Computed values

Within AM05, CsPOBrCl₃ (#1) is found to have a computed smallest valence-to-conduction band gap at the same k-point of 2.716 eV.

Nb₃CoAl₃Ga₂ (#189) was studied in HSE06, where its D(E) averaged from about 0.2 eV below to about 0.2 eV above EF equals 0.331 states/eV per atom, its spin polarisation in the vicinity of the Fermi level equals -5.92 % and its maximum site-projected spin moment equals 1.439 μB.

Within r²SCAN, YCuS₂ (#166) is found to have a lowest zone-centre optic mode frequency (negative when imaginary) of 72.71 cm-1, a direction-averaged optical dielectric constant of 5.265, a zero-frequency electronic refractive index (directional average) of 2.295 and a birefringence Δn (ne − no) of 0.193.

Sc5InN6 (P-3m1) was studied in LDA (remark: doubtful: the gap is so narrow that the bands may be inverted), where its electron band mass equals 0.33 m_0.

Within PBEsol, double perovskite MgLa₂GeO₆ is found to have a static dielectric constant of 27.

Within PBEsol, MgCaO₂ (#166) (-2.4% biaxial strain in the (0001) plane) is found to have a lowest zone-centre optic mode frequency (negative when imaginary) of 219.7 cm-1, a direction-averaged optical dielectric constant of 3.681, a zero-frequency electronic refractive index (directional average) of 1.919 and a birefringence Δn (ne − no) of 0.013.

Within HSE06, CdIrF6 (R-3) is found to have a computed Eg of 2.1 eV.

Hf2VMo2 (R-3m) was studied in PET-MAD-S 1.6 (machine-learned potential) (remark: without LO-TO splitting), where its ω_max(Γ) equals 235 cm-1.

Within r2SCAN+rVV10, In2PbF4 (I4/mmm) is found to have a hole effective mass mh* harmonically averaged over directions of 1.755 m_0, a Voigt–Reuss–Hill shear modulus of 17.63 GPa, a VRH Young's modulus of 45.02 GPa, a C11 of 55.51 GPa and a C12 of 35.23 GPa.

Ti₄CN₂O (#10) was studied in HSE06 (remark: doubtful: it includes the strain energy of another functional's geometry), where its heat of formation equals -1.9 eV atom⁻¹.

Within MACE-MPA-0 (machine-learned potential), Ta₄N₂PAs (#187) (remark: without LO-TO splitting) is found to have an ω_max(Γ) of 374 cm-1.

Mg2CuGaSe4 (I-42m) (on the lattice of Mg2CuGaS4) was studied in WC, where its computed smallest valence-to-conduction band gap at the same k-point equals 1.564 eV.

Within HSE06, Ca₃SnS₄ (#123) is found to have a mean atomic volume of 24 Å3/atom.

Within LDA, fcc Pb is found to have a compression modulus of 53 GPa. In experiments on it, the bulk modulus is 43.4 GPa (single crystal, from single-crystal elastic constants).

Ag₄CaAs₂ (#166) was studied in PBEsol (remark: without LO-TO splitting), where its ω_max(Γ) equals 180 cm-1.

Within r²SCAN, Ag2HgSnTe4 (I-42m) is found to have a heat of formation of -0.2 eV atom⁻¹.

Within PBE0, SrTe (Pm-3m) (on the lattice of BaTe) is found to have a computed smallest valence-to-conduction band gap at the same k-point of 1.872 eV. In the lab, unstrained SrTe (Fm-3m) shows a smallest direct gap of 3.6 eV (optical spectroscopy).

Within r2SCAN+SOC, Sc₂CrN₃ (#139) (remark: not the ground state) is found to have a D(E) averaged from about 0.2 eV below to about 0.2 eV above EF of 0.071 states/eV per atom, a maximum site-projected spin moment of 2.810 μB and a highest atom-resolved orbital moment mL in absolute value of 0.029 μB.

ZrMn₂O₆ (#162) was studied in r2SCAN0 (remark: not the ground state), where its magnetic moment equals 0.7 μB per atom.

SrMg (#51) was studied in PET-OMAD-S (machine-learned potential), where its mean atomic volume equals 35 Å3/atom.

GaAlNP (P3m1) was studied in r²SCAN, where its lowest zone-centre optic mode frequency (negative when imaginary) equals 117.4 cm-1.

Within TASK, MgZnO₂ (#160) is found to have a computed smallest valence-to-conduction band gap at the same k-point of 3.286 eV. As measured, MgZnO2 (alloy, P63mc) has a band gap of 4.5 eV (film).

Cd5Hg2S6Se (Imm2) (+2% uniaxial strain along [100]) was studied in r2SCAN-L, where its computed Eg equals 0.6 eV.

Within HSE06, Mg₃Ga₂O₆ (#160) is found to have a computed smallest valence-to-conduction band gap at the same k-point of 4.386 eV.

Mg₄As₂O (#139) was studied in HSE06, where its heat of formation equals -1.3 eV atom⁻¹.

Within r²SCAN, ZrSi₂C₃ (#44) is found to have a heat of formation of -0.2 eV atom⁻¹.

TiHfNiAu (#99) (on the lattice of TiTaNiAu) was studied in r²SCAN, where its average distance from each atom to its closest neighbor equals 2.642 angstrom and its mean bond length between the Hf site and its 14 nearest neighbours equals 2.917 angstrom.

SrCaPt2Ga4 (Amm2) was studied in r²SCAN, where its heat of formation equals -0.8 eV atom⁻¹.

Au2CrInO4 (C2/m) was studied in PBEsol (remark: not the ground state), where its magnetic moment equals 0.0 μB per atom.

wurtzite MgSe (+1.5% biaxial strain in the (11-20) plane, other dimensions held) was studied in r²SCAN, where its average distance from each atom to its closest neighbor equals 2.597 angstrom, its min. Mg–1NN distance equals 2.597 angstrom and its maximum distance from Mg to its first-shell neighbors equals 2.609 angstrom.

CsTlO₂ (#166) was studied in LDA, where its heat of formation equals -1.2 eV atom⁻¹.

Within PBEsol, BaRh₂Sn (#166) (-1.5% uniaxial strain along [0001]) is found to have a computed Eg of 0.0 eV.